At the DFT (PBEsol) level, Rb2Te5 in C2/m shows a volume of 37.9 Å³/atom. According to DFT-LDA, PoCl in C2/m, no. 12 (remark: doubtful: it relaxed to a cell whose proportions differ from the given one's by over 8%) has a bulk modulus of 25 GPa. According to DFT-LDA, BiGaO3 in Pmc2_1, no. 26 has a hole mass (harmonic mean over directions) of 1.078 m_e. At the HSE06 hybrid DFT level, CsInCl3 in Fm-3m, no. 225 shows a calculated band gap of 1.96 eV. Measurements on CsInCl3 (charge-ordered distorted double perovskite, I4/m) find an optical gap of 2.9 eV (300 K, optical absorbance in diamond anvil cell).